DFT results

Compound, Symmetry, System, experiment, Theory, Remark, Result
GeSi5N8, Pm, "C substituting for N (site 6 of 8), 1 in 16", -, DFT-PBE, -, net spin moment of the cell 0.999 μB; largest spin moment on one atom 0.354 μB
triclinic Al4W, P1, "neutral vacancy on the Al sublattice (site 1 of 7), 30-atom cell, W-rich", -, SCAN, doubtful: it includes the strain energy of another functional's geometry, formation energy 3.08 eV
trigonal bismuth telluroiodide (BiTeI), P3m1, -, -, DFT (LDA), -, hole mass (harmonic mean over directions) 0.527 m_e
Cd3TeSe2, Cmc21, -, -, DFT (r2SCAN), -, mean electron effective mass 0.09 electron masses
schafarzikite-type zinc antimonite, -, "neutral vacancy on the O sublattice (next to 2 Sb and 1 Zn), 28-atom cell, from the pure elements", -, DFT (r2SCAN), -, formation energy 3.81 eV
Ti2SiGe, -, "slab cut parallel to the (100) plane, about 7 Å thick (on the ordered crystal's own axes), with Nb for the outermost Ti", -, DFT-PBEsol, -, mean distance to the nearest neighbour 2.481 Å; height between the outermost atoms 5.948 Å; distance from a replaced site to the nearest atom of the rest of the film 2.480 Å
tetragonal Sn2InAu2Sb, P-4m2, "neutral Sn-on-Sb antisite, 24-atom cell", -, DFT-PBE, -, density of states within about 0.4 eV of the Fermi level 0.407 states/eV per atom
tetragonal CoPtGeSi, P4mm, "(110) surface, 7.0 Å film", -, DFT (LDA), -, density of states within about 0.2 eV of the Fermi level 0.657 states/eV per atom
In3PbAl8, P-3m1, -, -, MACE-MPA-0 (machine-learned potential), doubtful: it relaxed to a cell whose proportions differ from the given one's by over 8%, formation energy 0.18 eV per atom
In3GaAlAs5, Cm, "neutral As vacancy (next to 1 Al and 3 In), 30-atom cell, from the pure elements", -, DFT-PBEsol, doubtful, formation energy 2.20 eV
monoclinic Mo4S5Te2Se, Pm, -, -, PET-MAD-S 1.6+D3(BJ) (machine-learned potential), -, volume 20.0 Å³ per atom
rock-salt zirconium carbide, -, -, -, DFT-PBEsol, -, "density of states within about 0.4 eV of the Fermi level 0.163 states/eV per atom; Drude plasma energy (mean over directions) 3.207 eV; resistivity times mean free path, ρλ (mean over directions) 30.60 10⁻¹⁶ Ω m²"
monoclinic Rh4Ru3, C2/m, "(100) surface, 13.4 Å film", -, DFT (LDA), -, density of states within about 0.2 eV of the Fermi level 1.342 states/eV per atom
trigonal Ga5AlN6, P31m, "(10-10) surface, 4.8 Å film", -, DFT-PBE, -, electron affinity 4.25 eV
hexagonal CoMg2, P6222, -, -, EAM (force field), doubtful: it relaxed to a cell whose proportions differ from the given one's by over 8%, bulk modulus 66 GPa
tetragonal Cd2MgSTe2, I-4m2, "neutral vacancy on the Cd sublattice, 30-atom cell, from the pure elements", -, SevenNet-l3i5 (machine-learned potential), -, formation energy 1.86 eV
tetragonal BST50 (BaSrTi2O6), I4mm, "As at the O position (5-fold site), 16.7% As", -, DFT (LDA), "doubtful: the moment doesn't fit the electron count, so bands are partly filled on this k-mesh", net spin moment of the cell 0.525 μB; largest spin moment on one atom 0.358 μB
gallium nitride (GaN), -, "slab cut parallel to the (10-10) plane, about 8 Å thick, with In for the outermost Ga", -, DFT-PBE, -, ionization potential 4.76 eV
trigonal magnesium phosphide (Mg3P2), P-3m1, "neutral O at an interstitial site, 30-atom cell, Mg-rich", -, MS2, doubtful: it includes the strain energy of another functional's geometry, formation energy -2.68 eV
Na, P63/mmc, "(0001) surface, 12.4 Å film", -, RPBE, -, density of states within about 0.2 eV of the Fermi level 0.499 states/eV per atom
Sn3S2Se4, Cm, -, -, r2SCAN+D3(BJ), -, calculated widest gap near the Fermi level 1.077 eV; calculated gap between filled and empty levels 1.077 eV
YAlO3, R-3, -, -, DFT (LDA), doubtful, mean electron effective mass 0.67 electron masses
orthorhombic Zn2CdMgO4, Amm2, "(010) surface, 8.0 Å film", -, HSEsol, -, calculated smallest direct gap 0.602 eV
rock-salt LuS, Fm-3m, -, volume = 19.21 Å³/atom (diffraction), DFT-PBE, -, volume 19.5 Å³ per atom